Calculated properties

Task: estimate the DFT (r2SCAN) result for ScIn2Ga2N5 (R3m) (remark: without LO-TO splitting).
Answer: top zone-centre optical mode 702 1/cm

Task: estimate the DFT (LDA) result for Ba2SrSc (#47) (remark: without LO-TO splitting).
Answer: top zone-centre optical mode 128 1/cm

Q: What does PET-OMat-S (machine-learned potential) give for Co2NiSn2 (R3m) (remark: without LO-TO splitting)?
A: The top zone-centre optical mode is 219 1/cm.

In the lab, PtS2 (P-3m1) shows a highest zone-centre phonon of 343 cm⁻¹ (film, Raman).
Task: estimate the rVV10 result for 1T-PtS2 (remark: without LO-TO splitting).
Answer: top zone-centre optical mode 319 1/cm

Q: What does hybrid DFT (HSE06) give for löllingite (FeAs2) (remark: without LO-TO splitting)?
A: The top zone-centre optical mode is 367 1/cm.

Q: What does rVV10 give for MoBr6 (#148) (under 2 GPa pressure) (remark: without LO-TO splitting)?
A: The top zone-centre optical mode is 226 1/cm.

Task: estimate the DFT-PBEsol result for NbNiIrPt (#47) (remark: without LO-TO splitting).
Answer: top zone-centre optical mode 197 1/cm

Q: What does SevenNet-0 (machine-learned potential) give for MnIn (#191) (remark: without LO-TO splitting)?
A: The top zone-centre optical mode is 242 1/cm.

Q: What does DFT-PBEsol give for ZrMn2O6 (#162) (remark: not the ground state; without LO-TO splitting)?
A: The top zone-centre optical mode is 753 1/cm.

Q: What does SevenNet-l3i5 (machine-learned potential) give for A15 Ta3Ge (remark: without LO-TO splitting)?
A: The top zone-centre optical mode is 198 1/cm.

Task: estimate the DFT-PBEsol result for Sc2SeS (#160) (remark: without LO-TO splitting).
Answer: top zone-centre optical mode 303 1/cm

Task: estimate the DFT (r2SCAN) result for FePd2Rh (#119) (under 4 GPa pressure) (remark: without LO-TO splitting).
Answer: top zone-centre optical mode 230 1/cm

Q: What does DFT (r2SCAN) give for Si2CGe (#156) (remark: without LO-TO splitting)?
A: The top zone-centre optical mode is 771 1/cm.

Task: estimate the PET-OMat-S+D3(BJ) (machine-learned potential) result for Na2CuRhCl6 (#146) (remark: doubtful: it relaxed to a cell whose proportions differ from the given one's by over 8%; without LO-TO splitting).
Answer: top zone-centre optical mode 316 1/cm

Experimentally, unstrained FeSi (cubic B20, P213) has a highest zone-centre phonon of 436 cm⁻¹ (Raman scattering).
Task: estimate the PET-MAD-S 1.6 (machine-learned potential) result for ε-FeSi (#198) (biaxially strained by +2% in the (001) plane) (remark: without LO-TO splitting).
Answer: top zone-centre optical mode 455 1/cm

As measured, ScN (Fm-3m) has a highest zone-centre phonon of 340.7 cm⁻¹ (film, spectroscopic ellipsometry).
Q: What does SOGGA give for rock-salt ScN (#225) (+1.5% axial strain in the [111] direction) (remark: without LO-TO splitting)?
A: The top zone-centre optical mode is 309 1/cm.